DFT results

TiV2Cl6 (space group P-31m), temperature: 300, grain: 20 by Boltzmann equation in r2SCAN+U+rVV10 (remark: without scattering by spins) -> directionally averaged κL at 300 K (BTE, r2SCAN+U) 8.80 W/m·K, r2SCAN+U BTE phonon thermal conductivity κph in the direction of poorest heat conduction at 300 K 1.34 W/m·K, r2SCAN+U Boltzmann-transport phonon thermal conductivity anisotropy factor (highest/lowest direction) at T = 300 K 9.33, average κ_lat (r2SCAN+U+vdW, 300 K, grain size 20 nm) 3.5 W/m·K
Lu2Ni2O7 (space group Fd-3m), temperature: 300, grain: 50 by Boltzmann equation in r2SCAN+U -> directionally averaged κL at 300 K (BTE, r2SCAN+U) 8.64 W/m·K, r2SCAN+U BTE phonon thermal conductivity κph in the direction of poorest heat conduction at 300 K 8.64 W/m·K, r2SCAN+U Boltzmann-transport phonon thermal conductivity anisotropy factor (highest/lowest direction) at T = 300 K 1.00, r2SCAN+U BTE mode-averaged phonon linewidth normalized by frequency at 300 K 1.53 %, coherence fraction κC/κL at 300 K (r2SCAN+U, BTE) 5.78 %, average lattice thermal conductivity at 300 K for a grain size of 50 nm (r2SCAN+U) 3.9 W/m·K
AlWO4 (space group Pmn21), temperature: 300 by Boltzmann equation in r2SCAN+U -> directionally averaged κL at 300 K (BTE, r2SCAN+U) 13.95 W/m·K, lattice thermal conductivity along the least conductive direction at 300 K (r2SCAN+U) 7.87 W/m·K, maximum-to-minimum directional phonon thermal conductivity ratio at 300 K from r²SCAN+U 3.2, average frequency-normalised phonon broadening at 300 K at the r2SCAN+U level 1.4 %, coherence fraction κC/κL at 300 K (r2SCAN+U, BTE) 2.96 %
Cu3AuO2 (space group R-3m), temperature: 300 by Boltzmann equation in r2SCAN+U -> directionally averaged κL at 300 K (BTE, r2SCAN+U) 2.68 W/m·K, r2SCAN+U BTE phonon thermal conductivity κph in the direction of poorest heat conduction at 300 K 2.02 W/m·K, r2SCAN+U Boltzmann-transport phonon thermal conductivity anisotropy factor (highest/lowest direction) at T = 300 K 1.50, r2SCAN+U BTE mode-averaged phonon linewidth normalized by frequency at 300 K 4.25 %, coherence fraction κC/κL at 300 K (r2SCAN+U, BTE) 7.37 %
K4Cu6O5 (space group P-62c), temperature: 300 by Boltzmann equation in r2SCAN+U -> directionally averaged κL at 300 K (BTE, r2SCAN+U) 0.53 W/m·K, r2SCAN+U BTE phonon thermal conductivity κph in the direction of poorest heat conduction at 300 K 0.42 W/m·K, r2SCAN+U Boltzmann-transport phonon thermal conductivity anisotropy factor (highest/lowest direction) at T = 300 K 1.79, average frequency-normalised phonon broadening at 300 K at the r2SCAN+U level 7.2 %, fraction of the lattice thermal conductivity from wave-like tunneling at 300 K in r2SCAN with a Hubbard U correction 48 %
potassium cuprate(III) (KCuO2) (space group Cmcm), temperature: 300 by Boltzmann equation in r2SCAN+U -> directionally averaged κL at 300 K (BTE, r2SCAN+U) 6.23 W/m·K, lattice thermal conductivity along the least conductive direction at 300 K (r2SCAN+U) 2.12 W/m·K, maximum-to-minimum directional phonon thermal conductivity ratio at 300 K from r²SCAN+U 6.3, average frequency-normalised phonon broadening at 300 K at the r2SCAN+U level 2.5 %, coherence fraction κC/κL at 300 K (r2SCAN+U, BTE) 4.00 %
infinite-layer SrFeO2 (space group P4/mmm), temperature: 300 by Boltzmann equation in r2SCAN+U (remark: without scattering by spins) -> directionally averaged κL at 300 K (BTE, r2SCAN+U) 7.48 W/m·K, lattice thermal conductivity along the least conductive direction at 300 K (r2SCAN+U) 4.87 W/m·K, maximum-to-minimum directional phonon thermal conductivity ratio at 300 K from r²SCAN+U 1.8
V6Si4O17 (space group P1), temperature: 300 by Boltzmann equation in r2SCAN+U (remark: without scattering by spins) -> directionally averaged κL at 300 K (BTE, r2SCAN+U) 7.32 W/m·K, lattice thermal conductivity along the least conductive direction at 300 K (r2SCAN+U) 3.22 W/m·K, maximum-to-minimum directional phonon thermal conductivity ratio at 300 K from r²SCAN+U 3.2
α-vanadium oxysulfate, temperature: 300 by Boltzmann equation in r2SCAN+U (remark: without scattering by spins) -> directionally averaged κL at 300 K (BTE, r2SCAN+U) 8.45 W/m·K, lattice thermal conductivity along the least conductive direction at 300 K (r2SCAN+U) 4.06 W/m·K, maximum-to-minimum directional phonon thermal conductivity ratio at 300 K from r²SCAN+U 2.6
PbCu2O2 (space group C2/c), temperature: 300 by Boltzmann equation in r2SCAN+U -> directionally averaged κL at 300 K (BTE, r2SCAN+U) 2.51 W/m·K, r2SCAN+U BTE phonon thermal conductivity κph in the direction of poorest heat conduction at 300 K 2.29 W/m·K, r2SCAN+U Boltzmann-transport phonon thermal conductivity anisotropy factor (highest/lowest direction) at T = 300 K 1.26, r2SCAN+U BTE mode-averaged phonon linewidth normalized by frequency at 300 K 2.46 %, coherence fraction κC/κL at 300 K (r2SCAN+U, BTE) 6.57 %
iron(III) oxyfluoride (FeOF) (space group P-6m2), temperature: 300, grain: 50 by Boltzmann equation in r2SCAN+U (remark: without scattering by spins) -> directionally averaged κL at 300 K (BTE, r2SCAN+U) 19.32 W/m·K, r2SCAN+U BTE phonon thermal conductivity κph in the direction of poorest heat conduction at 300 K 14.66 W/m·K, r2SCAN+U Boltzmann-transport phonon thermal conductivity anisotropy factor (highest/lowest direction) at T = 300 K 1.95, average lattice thermal conductivity at 300 K for a grain size of 50 nm (r2SCAN+U) 11.7 W/m·K
NaLiAg6Ni2Pd2O12 (space group R3), temperature: 300 by Boltzmann equation in r2SCAN+U -> directionally averaged κL at 300 K (BTE, r2SCAN+U) 11.87 W/m·K, r2SCAN+U BTE phonon thermal conductivity κph in the direction of poorest heat conduction at 300 K 10.64 W/m·K, r2SCAN+U Boltzmann-transport phonon thermal conductivity anisotropy factor (highest/lowest direction) at T = 300 K 1.35, r2SCAN+U BTE mode-averaged phonon linewidth normalized by frequency at 300 K 0.95 %, coherence fraction κC/κL at 300 K (r2SCAN+U, BTE) 2.90 %
Na2NiO2 (space group Immm), temperature: 300 by Boltzmann equation in r2SCAN+U -> directionally averaged κL at 300 K (BTE, r2SCAN+U) 22.81 W/m·K, lattice thermal conductivity along the least conductive direction at 300 K (r2SCAN+U) 9.55 W/m·K, maximum-to-minimum directional phonon thermal conductivity ratio at 300 K from r²SCAN+U 5, average frequency-normalised phonon broadening at 300 K at the r2SCAN+U level 1.5 %, coherence fraction κC/κL at 300 K (r2SCAN+U, BTE) 1.09 %
HgNiO2 (space group R-3m), temperature: 300 by Boltzmann equation in r2SCAN+U (remark: without scattering by spins) -> directionally averaged κL at 300 K (BTE, r2SCAN+U) 21.41 W/m·K, lattice thermal conductivity along the least conductive direction at 300 K (r2SCAN+U) 17.25 W/m·K, maximum-to-minimum directional phonon thermal conductivity ratio at 300 K from r²SCAN+U 1.7
brannerite-type cadmium metavanadate (space group C2/m), temperature: 300 by Boltzmann equation in r2SCAN+U -> directionally averaged κL at 300 K (BTE, r2SCAN+U) 4.37 W/m·K, lattice thermal conductivity along the least conductive direction at 300 K (r2SCAN+U) 2.73 W/m·K, maximum-to-minimum directional phonon thermal conductivity ratio at 300 K from r²SCAN+U 2.6, average frequency-normalised phonon broadening at 300 K at the r2SCAN+U level 3.1 %, coherence fraction κC/κL at 300 K (r2SCAN+U, BTE) 10.23 %
vanadyl arsenate (VO(AsO4)) (space group C2), temperature: 300 by Boltzmann equation in r2SCAN+U -> directionally averaged κL at 300 K (BTE, r2SCAN+U) 5.41 W/m·K, lattice thermal conductivity along the least conductive direction at 300 K (r2SCAN+U) 2.08 W/m·K, maximum-to-minimum directional phonon thermal conductivity ratio at 300 K from r²SCAN+U 3.5, average frequency-normalised phonon broadening at 300 K at the r2SCAN+U level 1.6 %, coherence fraction κC/κL at 300 K (r2SCAN+U, BTE) 8.41 %
LiMoO2 (space group R-3m), temperature: 300 by Boltzmann equation in r2SCAN+U (remark: without scattering by spins) -> directionally averaged κL at 300 K (BTE, r2SCAN+U) 6.77 W/m·K, lattice thermal conductivity along the least conductive direction at 300 K (r2SCAN+U) 4.34 W/m·K, maximum-to-minimum directional phonon thermal conductivity ratio at 300 K from r²SCAN+U 1.8
paramontroseite vanadium(IV) oxide, temperature: 300 by Boltzmann equation in r2SCAN+U (remark: without scattering by spins) -> directionally averaged κL at 300 K (BTE, r2SCAN+U) 11.67 W/m·K, lattice thermal conductivity along the least conductive direction at 300 K (r2SCAN+U) 7.99 W/m·K, maximum-to-minimum directional phonon thermal conductivity ratio at 300 K from r²SCAN+U 2.1 [expt.: VO2 (P21/c): thermal conductivity 3.5 W/(m K) (polycrystal, 99% dense, 295 K, laser flash)]
langbeinite-type Tl2Ni2(SO4)3, temperature: 300 by Boltzmann equation in r2SCAN+U (remark: without scattering by spins) -> directionally averaged κL at 300 K (BTE, r2SCAN+U) 0.85 W/m·K, r2SCAN+U BTE phonon thermal conductivity κph in the direction of poorest heat conduction at 300 K 0.85 W/m·K, r2SCAN+U Boltzmann-transport phonon thermal conductivity anisotropy factor (highest/lowest direction) at T = 300 K 1.00
CuBe4O4F (space group R-3m), temperature: 300, grain: 20 by Boltzmann equation in r2SCAN+U -> directionally averaged κL at 300 K (BTE, r2SCAN+U) 101.60 W/m·K, r2SCAN+U BTE phonon thermal conductivity κph in the direction of poorest heat conduction at 300 K 41.00 W/m·K, r2SCAN+U Boltzmann-transport phonon thermal conductivity anisotropy factor (highest/lowest direction) at T = 300 K 3.22, r2SCAN+U BTE mode-averaged phonon linewidth normalized by frequency at 300 K 0.34 %, coherence fraction κC/κL at 300 K (r2SCAN+U, BTE) 0.29 %, average lattice thermal conductivity at 300 K for a grain size of 20 nm (r2SCAN+U) 26.9 W/m·K
MgVO2 (space group R-3m), temperature: 300, grain: 20 by Boltzmann equation in r2SCAN+U (remark: without scattering by spins) -> directionally averaged κL at 300 K (BTE, r2SCAN+U) 37.22 W/m·K, r2SCAN+U BTE phonon thermal conductivity κph in the direction of poorest heat conduction at 300 K 30.72 W/m·K, r2SCAN+U Boltzmann-transport phonon thermal conductivity anisotropy factor (highest/lowest direction) at T = 300 K 1.32, average lattice thermal conductivity at 300 K for a grain size of 20 nm (r2SCAN+U) 13.2 W/m·K
CrHfSbO6 (space group P-31c), temperature: 300 by Boltzmann equation in r2SCAN+U (remark: without scattering by spins) -> directionally averaged κL at 300 K (BTE, r2SCAN+U) 20.35 W/m·K, lattice thermal conductivity along the least conductive direction at 300 K (r2SCAN+U) 20.3 W/m·K, r2SCAN+U Boltzmann-transport phonon thermal conductivity anisotropy factor (highest/lowest direction) at T = 300 K 1.01
SrWO4 (space group Ia-3d), temperature: 300 by Boltzmann equation in r2SCAN+U -> directionally averaged κL at 300 K (BTE, r2SCAN+U) 0.91 W/m·K, r2SCAN+U BTE phonon thermal conductivity κph in the direction of poorest heat conduction at 300 K 0.91 W/m·K, r2SCAN+U Boltzmann-transport phonon thermal conductivity anisotropy factor (highest/lowest direction) at T = 300 K 1.00, average frequency-normalised phonon broadening at 300 K at the r2SCAN+U level 5.7 %, fraction of the lattice thermal conductivity from wave-like tunneling at 300 K in r2SCAN with a Hubbard U correction 58 % [expt.: SrWO4 (I41/a): thermal conductivity 3 W/(m K) (single crystal, 298 K)]
KCoMn2O6 (space group P-31m), temperature: 300 by Boltzmann equation in r2SCAN+U (remark: without scattering by spins) -> directionally averaged κL at 300 K (BTE, r2SCAN+U) 24.30 W/m·K, lattice thermal conductivity along the least conductive direction at 300 K (r2SCAN+U) 2.02 W/m·K, maximum-to-minimum directional phonon thermal conductivity ratio at 300 K from r²SCAN+U 17.5